iridium germanide IrGe (space group R-3m) | PET-OMAD-S (machine-learned potential) | volume 16.6 Å³ per atom [experiment: IrGe (Pnma): volume = 15.37 Å³/atom (diffraction)]
Sr6As3I2Cl (space group C2/m) | DFT-r2SCAN | volume 34.8 Å³ per atom
ordered Ge2.5Si1.5C (space group R3m) | BEEF-vdW | volume 18.1 Å³ per atom
tin titanium selenide Sn2TiSe6 (space group C2/m) | rVV10 | volume 25.7 Å³ per atom